Measurements on AlTi2N (P63/mmc) find a = 2.994, c = 13.61 Å (H phase, hexagonal). We ran BLYP on H-phase AlTi₂N and found that its lattice constant a is 3.037 Å and its lattice constant c is 13.683 Å.
Measurements on WZnBa2O6 (Fm-3m) find a volume of 13.37 Å³/atom (diffraction). We ran r2SCANh on cubic double perovskite WZnBa₂O₆ and found that its volume is 13.3 Å³ per atom.